SrBiS2F in P4/nmm by DFT-HSE06 => calculated energy gap 1.2 eV [lab value: optical gap = 1.07 eV (at an unstated temperature, by optical absorption, on a powder)]
Cu4SiAs2P6 in C2/c, no. 15 by DFT-HSE06 => calculated energy gap 1.7 eV